DFT results

* Y2PbTiO6 in R32: DFT-PBEsol calculated bandgap 1.48 eV
* HfNb2TiC4 in C2/m, -1.5% biaxial strain in the (100) plane: r2SCAN+rVV10 calculated bandgap 0.00 eV
* rock-salt KI: HSE06@PBE calculated bandgap 4.91 eV [expt.: band gap = 6.17 eV]
* SnAs2S2Te2 in I-4m2: PW91 calculated bandgap 0.00 eV
* SnGeO4 in Pmn21: DFT-PBEsol calculated bandgap 0.97 eV
* Hf2VNiSi4 in Pm: DFT-PBEsol calculated bandgap 0.00 eV
* InGa3Se3S in P3m1, uniaxially strained by +3% along [1-100]: PBE0+D3(BJ)-ATM calculated bandgap 1.76 eV
* LaYAl2O6 in R32: hybrid DFT (HSE06) calculated bandgap 6.24 eV
* Hf3Ta2S6Se4 in P3m1, (0001) plane strained biaxially by -1.2%: DFT (LDA) calculated bandgap 0.00 eV
* AlB2P3 in P-3m1: optB88-vdW calculated bandgap 0.00 eV
* Hg3Zn5S8 in P3m1, +3% biaxial strain in the (0001) plane, other dimensions held: HSE06@PBE calculated bandgap 1.35 eV
* MoAlB3 in Cm: DFT-PBEsol calculated bandgap 0.00 eV
* cubic CsCaBr3: hybrid DFT (HSE06) calculated bandgap 5.59 eV
* KAlMo2O8 in P-3m1, (0001) plane strained biaxially by +2.4%: HSE06@PBE calculated bandgap 5.63 eV
* NbRuMo2 in Fm-3m: DFT (r2SCAN) calculated bandgap 0.00 eV
* CoCu in P-6m2, uniaxially strained by +2% along [11-20]: DFT (r2SCAN) calculated bandgap 0.00 eV
* Pt3Ir5Si4 in P3m1, on the lattice of Pt3Ni5Si4: DFT-PBEsol calculated bandgap 0.00 eV
* LaNd3Zr4O14 in R-3m: DFT-PBEsol (remark: doubtful: the run may have ended in a false, metastable or unconverged electronic or spin state) calculated bandgap 0.00 eV
* Ta4V3C7 in R-3m: DFT-PBE calculated bandgap 0.00 eV
* 10H-SiC in P3m1, at 15 GPa: DFT (r2SCAN) calculated bandgap 2.39 eV [expt.: SiC (phase not stated) at ambient pressure: band gap = 3.26 eV]
* CuZr in Cm, (100) plane strained biaxially by -2.4%: DFT-PBEsol calculated bandgap 0.00 eV
* La2ScAlO6 in R-3: DFT-PBE calculated bandgap 4.39 eV
* ZnAl2S2Se2 in Cmm2: DFT (LDA) calculated bandgap 2.03 eV
* Zn2SeTe in R3m, +2.4% biaxial strain in the (0001) plane: DFT-PBEsol calculated bandgap 0.48 eV [expt.: unstrained ZnSe0.5Te0.5 (alloy, F-43m): band gap = 2.3 eV]
* Sr2HfZrO6 in Amm2: hybrid DFT (HSE06) calculated bandgap 5.17 eV
* Si2CGe in P3m1, at 4 GPa: optB86b-vdW calculated bandgap 0.00 eV
* MgZn3O4 in Cm: DFT (r2SCAN) calculated bandgap 1.81 eV [expt.: Mg0.25Zn0.75O (alloy, wurtzite, P63mc): band gap = 3.8 eV (film, 300 K, optical absorption)]
* BeBrCl in Ima2: HSE06@PBE calculated bandgap 7.02 eV
* MnTe2 in Fd-3m: PBE+rVV10L calculated bandgap 0.00 eV
* Li2AgCd in F-43m: DFT (r2SCAN) calculated bandgap 0.00 eV
* AgTe3 in Im-3m, +1.5% uniaxial strain along [111], other dimensions held: DFT-PBE calculated bandgap 0.00 eV [expt.: unstrained AgTe3 (phase not stated): band gap = 0 eV (a metal, no gap)]
* Sn3C2Ge in I-4m2, uniaxially strained by -1% along [110]: DFT-PBE calculated bandgap 0.00 eV